Computed values

Compound  Space group  Case  experiment  Method  Result
ordered K$_{0.75}$Na$_{0.25}$Au$_{2}$  P3m1  -  -  DFT-PBE  density of states within about 0.4 eV of the Fermi energy 0.242 states/eV per atom; ΔH$_{mix}$ relative to KAu$_{2}$ (P63/mmc) and NaAu$_{2}$ (P63/mmc) 7.030 meV per atom
HfSiO  P4/nmm  N$_{O}$, 1 in 8  -  DFT-PBE  density of states within about 0.4 eV of the Fermi energy 0.151 states/eV per atom
ordered Sr$_{1.5}$Ca$_{1.5}$Hg$_{2}$  Amm2  Al$_{Hg}$ (site 3 of 3), 25% Al  -  rSCAN  density of states within about 0.4 eV of the Fermi energy 0.859 states/eV per atom
Hf$_{2}$ZrCN$_{2}$  Imm2  -  -  DFT (r2SCAN)  density of states within about 0.4 eV of the Fermi energy 0.238 states/eV per atom
Hf$_{2}$TiC$_{3}$  P$\bar{3}$m1  O$_{i}^{0}$, 24-atom cell  -  DFT-PBEsol  density of states within about 0.4 eV of the Fermi energy 0.166 states/eV per atom
Ta$_{2}$NbP$_{3}$  C2  Ti$_{Ta}$ (site 1 of 2), 1 in 10  -  DFT (r2SCAN)  density of states within about 0.4 eV of the Fermi energy 0.262 states/eV per atom
Ta$_{2}$Co  I4/mcm  Fe$_{Co}$, under -1% of biaxial strain in the (001) plane, 12.5% Fe  -  optB88-vdW  density of states within about 0.4 eV of the Fermi energy 0.937 states/eV per atom
NbWMoSi$_{6}$  I4mm  -  -  rSCAN  density of states within about 0.4 eV of the Fermi energy 0.212 states/eV per atom
ordered PdPtGe$_{0.5}$Si$_{1.5}$  Pm  -  -  RPBE  density of states within about 0.4 eV of the Fermi energy 0.257 states/eV per atom
InP$_{3}$  R$\bar{3}$m  -  -  DFT (r2SCAN)  density of states within about 0.4 eV of the Fermi energy 0.104 states/eV per atom
Nb$_{2}$CSn MAX phase  -  O$_{C}$, 25% O  -  DFT-PBEsol  density of states within about 0.4 eV of the Fermi energy 0.508 states/eV per atom
AuInO$_{2}$  R$\bar{3}$m  Au$_{i}^{0}$, 28-atom cell  -  DFT (LDA)  density of states within about 0.4 eV of the Fermi energy 0.080 states/eV per atom
LaNiBN  P4/nmm  -  -  DFT (r2SCAN)  density of states within about 0.4 eV of the Fermi energy 0.403 states/eV per atom
WTiSi$_{2}$  P$\bar{6}$m2  Ga$_{Si}$, 25% Ga  -  DFT-PBEsol  density of states within about 0.4 eV of the Fermi energy 0.566 states/eV per atom
MoVS$_{4}$  P$\bar{6}$m2  Vac$_{V}^{0}$, 24-atom cell  -  DFT (LDA)  density of states within about 0.4 eV of the Fermi energy 0.296 states/eV per atom
TaNb$_{2}$Co$_{3}$  P4/mmm  W$_{Nb}$, 1 in 8  -  DFT (r2SCAN)  density of states within about 0.4 eV of the Fermi energy 0.501 states/eV per atom; degree of spin polarisation around E$_{F}$ 38.01 %; total magnetization of the cell 22.54 μ_B; largest single-site spin moment (m$_{max}$) 1.726 μ_B
Fe$_{6}$CoPt  P4/mmm  V$_{Pt}^{0}$, 32-atom cell  -  DFT-PBEsol  density of states within about 0.4 eV of the Fermi energy 0.773 states/eV per atom; degree of spin polarisation around E$_{F}$ -29.41 %; total magnetization of the cell 71.42 μ_B; largest single-site spin moment (m$_{max}$) 2.742 μ_B
211 MAX phase Nb$_{2}$CAl  -  V$_{Al}^{0}$, 32-atom cell  -  DFT-PBEsol  density of states within about 0.4 eV of the Fermi energy 0.461 states/eV per atom
B1 TiC  -  N$_{C}$, 1 in 16  -  DFT (LDA)  density of states within about 0.4 eV of the Fermi energy 0.176 states/eV per atom
CaMg$_{14}$Mn  Amm2  V$_{Mg}^{0}$ (site 6 of 7), 32-atom cell  -  DFT (r2SCAN)  density of states within about 0.4 eV of the Fermi energy 0.433 states/eV per atom; degree of spin polarisation around E$_{F}$ -10.85 %; total magnetization of the cell 7.826 μ_B; largest single-site spin moment (m$_{max}$) 4.117 μ_B
Y$_{2}$Ru$_{2}$O$_{7}$ pyrochlore  -  -  ordered moment = 1.36 μB (for Ru, roughly, by neutron scattering)  DFT (r2SCAN)  density of states within about 0.4 eV of the Fermi energy 0.233 states/eV per atom; degree of spin polarisation around E$_{F}$ -98.28 %; largest single-site spin moment (m$_{max}$) 1.219 μ_B
TiWCS  P$\bar{6}$m2  V$_{S}^{0}$ (next to 6 W), 32-atom cell  -  vdW-DF2  density of states within about 0.4 eV of the Fermi energy 0.404 states/eV per atom
α-La$_{3}$Al$_{11}$  -  Hf$_{La}$ (site 1 of 2), 16.7% Hf  -  DFT-PBEsol  density of states within about 0.4 eV of the Fermi energy 0.413 states/eV per atom
Ti$_{4}$Co$_{7}$Ge$_{6}$  Im$\bar{3}$m  Ti$_{Co}^{0}$ (6-fold site), 34-atom cell  -  DFT-PBEsol  density of states within about 0.4 eV of the Fermi energy 0.632 states/eV per atom